{"compound": "BiO2", "space_group": "I41/amd", "experiment": "BiO2 (P21/m): volume 23.80 Å³/atom (298 K, diffraction)", "method": "r2SCAN+D4", "cell volume per atom [Å³ per atom]": 16.5}
{"compound": "TaRe", "space_group": "Pm-3m, no. 221", "system": "no spin", "method": "DFT (r2SCAN)", "mass density [g cm⁻³]": 18.84, "cohesive energy Ec [eV/atom]": 8.26, "N(EF) [per eV per atom]": 0.21}
{"compound": "ReF4", "space_group": "Cmce", "method": "DFT (r2SCAN)", "formation energy from the elements [eV/atom]": -2.15}
{"compound": "MnCuGa", "space_group": "P63/mmc, no. 194", "method": "DFT (r2SCAN)", "formation energy from the elements [eV/atom]": -0.19}
{"compound": "NiV4S8", "space_group": "C2/m, no. 12", "method": "DFT (PBEsol)", "cell volume per atom [Å³ per atom]": 14.9}
{"compound": "Ruddlesden-Popper Sr2ZrO4", "space_group": "I4/mmm", "method": "GW (G₀W₀@r2SCAN)", "computed Eg [eV]": 5.40}
{"compound": "Ag2BaS2", "space_group": "P-3m1", "experiment": "volume 23.97 Å³/atom (diffraction)", "method": "DFT (PBE)", "cell volume per atom [Å³ per atom]": 24.4}
{"compound": "Mg2ZnF6", "space_group": "I41/amd, no. 141", "method": "DFT (PBE)", "mass density [g cm⁻³]": 3.25, "formation energy ΔEcp relative to the most competing phases [meV atom⁻¹]": 24, "cohesive energy Ec [eV/atom]": 4.32}